Computed values

| Formula | Space group | Case | Theory | Cell volume per atom [Å³ per atom] | observed |
|---|---|---|---|---|---|
| Br8 Li6 Pd1 | No. 225 | - | r2SCAN+rVV10 | 21 | - |
| Hg4 Ni1 | No. 229 | ISPIN = 1 | r2SCAN+rVV10 | 22 | - |
| Mg2 P2 Sr1 | No. 139 | - | DFT-HSE06 | 23 | - |
| CaPb2WO6 | Pc | - | DFT-r2SCAN | 15 | - |
| F5 Np1 | No. 87 | - | DFT-r2SCAN | 16 | - |
| BaLu3ZrN5 | P21/m | - | DFT-r2SCAN | 14 | - |
| Ba2 C6 Ca1 N6 O6 | No. 148 | - | DFT-r2SCAN | 12 | volume = 12.32 Å³/atom (153 K, diffraction) |
| Be3 Cu1 Fe2 | No. 194 | - | DFT-PBE | 9 | - |
| Au2 K1 Na1 O4 | No. 47 | - | r2SCAN+rVV10 | 16 | - |
| KEuO2 | R-3m | - | DFT-r2SCAN | 17 | - |
| S1 Se1 Tl2 | No. 69 | - | r2SCAN+rVV10 | 27 | - |
| Cd3 Hg3 Zr2 | No. 166 | - | DFT-r2SCAN | 21 | - |